Calculated properties

- Na$_{28}$Li$_4$Cu (P4mm, tetragonal), treated as non-magnetic: DFT (r2SCAN) atomic volume 34 Å^3/atom
- Th$_2$SiC (P6$_3$/mmc, hexagonal): DFT (r2SCAN) atomic volume 23 Å^3/atom
- Li$_4$WO$_5$ (P$\bar{1}$, triclinic): DFT (r2SCAN) atomic volume 9 Å^3/atom
- beta′-As$_2$Te$_3$: r2SCAN+D4 atomic volume 29 Å^3/atom [measured: As2Te3 (C2/m): volume 28.35 Å³/atom (300 K, diffraction)]
- Cu$_3$Be$_8$Si (P3m1, trigonal): DFT (r2SCAN) atomic volume 9 Å^3/atom
- BeAlVO$_4$ (Pnma, orthorhombic): DFT (r2SCAN) atomic volume 9 Å^3/atom
- La$_3$Sb$_2$Se$_3$ (P4/nmm, tetragonal): DFT-PBEsol atomic volume 27 Å^3/atom
- MgIn$_{10}$Se$_8$S$_8$ (R$\bar{3}$m, rhombohedral): DFT (r2SCAN) atomic volume 25 Å^3/atom
- Zr$_5$Pd$_5$Cu$_2$Au$_8$ (P2/c, monoclinic): DFT (r2SCAN) atomic volume 17 Å^3/atom
- GaAl$_4$Se$_4$S$_4$ (F$\bar{4}$3m, cubic): r2SCAN+rVV10 atomic volume 21 Å^3/atom
- AuIn$_2$ (Fm$\bar{3}$m, cubic): DFT (r2SCAN) atomic volume 24 Å^3/atom [measured: volume 22.91 Å³/atom (diffraction)]
- KSn$_2$Ge$_3$ (R$\bar{3}$m, rhombohedral): DFT (r2SCAN) atomic volume 31 Å^3/atom
- Ba$_5$BeTa$_{24}$O$_{66}$ (C2, monoclinic): DFT (r2SCAN) atomic volume 13 Å^3/atom
- Ba$_3$In$_2$Sn$_2$Cl$_2$ (P6$_3$/mmc, hexagonal): r2SCAN+rVV10 atomic volume 33 Å^3/atom
- Mn2FeAl3 (P4/mmm): DFT (r2SCAN) atomic volume 13 Å^3/atom
- MgAg$_7$BeIn$_{23}$As$_{16}$Se$_{16}$ (P1, triclinic): DFT (r2SCAN) atomic volume 28 Å^3/atom
- B2 HfCo (Pm$\bar{3}$m, cubic): DFT (r2SCAN) atomic volume 16 Å^3/atom [measured: volume 15.84 Å³/atom (diffraction)]
- LiGaSe$_2$ (P4$_1$2$_1$2, tetragonal): r2SCAN+rVV10 atomic volume 24 Å^3/atom [measured: LiGaSe2 (Pna21): volume 22.98 Å³/atom (diffraction)]
- Mg$_{13}$Co$_3$O$_{16}$ (Pm$\bar{3}$m, cubic): hybrid DFT (HSE06) atomic volume 9 Å^3/atom
- Cu2Si2O5 (C2): r2SCAN+U+rVV10 atomic volume 14 Å^3/atom
- HoScReOs$_3$ (R3m, rhombohedral): DFT (r2SCAN) atomic volume 17 Å^3/atom
- Rb2WS4 (P21/m): HSE06+D3 atomic volume 29 Å^3/atom [measured: Rb2WS4 (Pnma): volume 29.87 Å³/atom (diffraction)]
- Pr12AlGe8Si3 (Amm2): DFT (r2SCAN) atomic volume 26 Å^3/atom
- EuIn$_{11}$Ge$_6$Te$_{35}$I (P1, triclinic): r2SCAN+rVV10 atomic volume 39 Å^3/atom